First-principles data

When HgZn5O6 (#156) is calculated with SevenNet-0 (machine-learned potential) (remark: without LO-TO splitting), the highest-frequency Γ mode without LO–TO splitting is 532 cm⁻¹.

We ran r²SCAN+D3(BJ) on fluorite cadmium fluoride (remark: doubtful; without LO-TO splitting) and found that its highest-frequency Γ mode without LO–TO splitting is 327 cm⁻¹. In experiments on it, the highest zone-centre phonon is 315 cm⁻¹ (300 K, Raman scattering).

When CoNiCu (#156) is calculated with PET-OMat-S (machine-learned potential) (remark: without LO-TO splitting), the highest-frequency Γ mode without LO–TO splitting is 267 cm⁻¹.

When Cd3Se2Te (#156) (+1% biaxial strain parallel to (0001)) is calculated with r2SCAN (remark: without LO-TO splitting), the highest-frequency Γ mode without LO–TO splitting is 187 cm⁻¹.

We ran rigid-ion Morse (force field) on rutile germania (+6.75% shear deformation between [100] and [001]) (remark: without LO-TO splitting) and found that its highest-frequency Γ mode without LO–TO splitting is 983 cm⁻¹. In the lab, unstrained GeO2 (rutile, P42/mnm) shows a highest zone-centre phonon of 870 cm⁻¹ (B2g Raman).

We ran SevenNet-l3i5 (machine-learned potential) on TlIn2P3 (#156) (+1.5% axial strain in the [1-100] direction) (remark: without LO-TO splitting) and found that its highest-frequency Γ mode without LO–TO splitting is 325 cm⁻¹.

We ran PBE on zinc tin nitride (#156) (remark: without LO-TO splitting) and found that its highest-frequency Γ mode without LO–TO splitting is 598 cm⁻¹.

When Nb2Mo2Se7Te (P3m1) is calculated with PBE+D3(BJ) (remark: without LO-TO splitting), the highest-frequency Γ mode without LO–TO splitting is 336 cm⁻¹.